DFT results

tetragonal intermetallic Sc2NiAu3 [P4mm] | r2SCAN | principal component of the electric field gradient at the nickel site -4.85 ×10²¹ V/m² | asymmetry parameter of the electric field gradient at Ni 0.00 | absolute value of eQV_zz/h at the nickel nucleus 19.0 MHz | highest-frequency Ni NQR line 9.50 MHz
rhombohedral calcium silver ruthenium oxide Ca2AgRuO6 [R3] | r2SCAN | spontaneous magnetization 0.093 T
monoclinic intermetallic WMo [P2_1/m] | r2SCAN | Re(ε) at 633 nm 5.1 | Im(ε) at 633 nm 29
tetragonal calcium neptunium rhodium phosphide CaNpRh5P2 [P4/mmm] | r2SCAN | cell volume per atom 16.1 Å³ per atom
Pt5CuSi [P4/mmm] | r2SCAN | reflectance at a wavelength of 450 nm 57 % | reflectance at a wavelength of 550 nm 63 % | reflectance at a wavelength of 633 nm 65 % | reflectance at a wavelength of 650 nm 65 %
tetragonal intermetallic HfNi2Ga5 [I4/mmm] | r2SCAN | N(E_F) including spin-orbit coupling 0.30 per eV per atom
trigonal cesium lithium rhodium chloride Cs2LiRhCl6 [P-3m1] | r2SCAN+rVV10 | effective mass of holes in the a–b plane 6.9 mₑ | hole effective mass along the c axis 3.0 mₑ
DyHoNBr3 [C2/m] | r2SCAN+rVV10 (remark: 4f levels left out) | energy above the convex hull 4 meV/atom | mass density 6.41 g/cm^3
monoclinic intermetallic Sr2Mg2Zn [C2/c] | r2SCAN | cell volume per atom 31.6 Å³ per atom
tetragonal zirconium copper gallium germanide ZrCuGaGe [P4/nmm] | r2SCAN | imaginary part of the dielectric constant due to interband transitions at 3 eV 16 | imaginary part of the dielectric constant due to interband transitions at 5 eV 9.9
orthorhombic lead chromium protactinium oxide PbCrPa2O8 [Cmmm] | HSE06 | theoretical smallest direct gap 0.79 eV | theoretical E_g^SOC 0.71 eV
half-Heusler ErAuSn [F-43m] | r2SCAN | electron density-of-states effective mass 1.4 mₑ | CB effective density of states at 300 K 4.1e+19 cm⁻³ | energy offset of the second conduction band from the first 2.05 eV | m_h* 0.33 mₑ | effective hole mass for density of states calculations 1.2 mₑ | effective density of states for holes at T = 300 K 3.3e+19 cm⁻³
trigonal rubidium calcium vanadium fluoride Rb3CaV2F9 [P-3m1] | r2SCAN+U | heat of formation -3.30 eV/atom
tetragonal magnesium selenide MgSe [P4_2/mnm] | r2SCAN+rVV10 shifted to the HSE06 gap | direct optical absorption onset E_onset at 1 μm⁻¹ 3.75 eV | theoretical E_onset − E_g 0.11 eV | direct optical absorption onset E_onset at 10 μm⁻¹ 4.92 eV | direct absorption coefficient at 589 nm 0.00 per μm | ideal solar cell efficiency η (thickness L = 0.5 μm, direct absorption) 0.4 %
ZrTi2PdN [P4/mmm] | r2SCAN | imaginary part of the dielectric constant due to interband transitions at 3 eV 9.9 | imaginary part of the dielectric constant due to interband transitions at 5 eV 7.7
monoclinic CoC6O2N6H8 [C2/m] | r2SCAN+rVV10 | principal component of the electric field gradient at the cobalt site -11.7 ×10²¹ V/m² | asymmetry parameter of the electric field gradient at Co 0.48 | absolute value of eQV_zz/h at the cobalt nucleus 119 MHz | highest-frequency Co NQR line 24.9 MHz | principal component of the electric field gradient at the oxygen site -17.0 ×10²¹ V/m² | asymmetry parameter of the electric field gradient at O 0.77
NiSbS [P213] | r2SCAN (remark: metallic, and in good metals electrons carry most of the heat) | B/G 1.80 | speed of sound (longitudinal) 5.12 km/s | shear wave velocity 2.90 km/s | average sound velocity 3.22 km/s | Debye temperature T_D 370 K | lower limit of lattice thermal conductivity 0.90 W m⁻¹ K⁻¹ [measured: Debye temperature = 310 K (calorimetric, low-temperature heat capacity)]
monoclinic (SeCl3)(AsF6) [P2_1/c] | r2SCAN+rVV10 | number of 3p electrons per chlorine atom in filled states 5.0 | normalized first moment of the occupied Cl 3p projected density of states about the VBM -1.21 eV | number of 2p electrons per fluorine atom in filled states 5.6 | normalized first moment of the occupied F 2p projected density of states about the VBM -2.40 eV
monoclinic intermetallic Ti3VIr6 [P2_1/m], 193Ir nuclear gamma resonance (NGR) spectrum | r2SCAN | average isomer shift relative to Ir metal 0.95 mm/s
orthorhombic lithium mercury iodide LiHgI [Cmcm] | r2SCAN+rVV10 | cell volume per atom 34.6 Å³ per atom
aubertite (CuAl(SO4)2Cl·14H2O) | HSE06 | theoretical band gap 4.90 eV
cubic francium neptunium iodide Fr2NpI6 [Fm-3m] | r2SCAN+U | cell volume per atom 49.3 Å³ per atom
triclinic C15H11ClO [P-1] | HSE06 | theoretical smallest direct gap 3.01 eV | theoretical E_g^SOC 3.01 eV
ScPt5 [P-62m] | r2SCAN | theoretical E_g^SOC 0.00 eV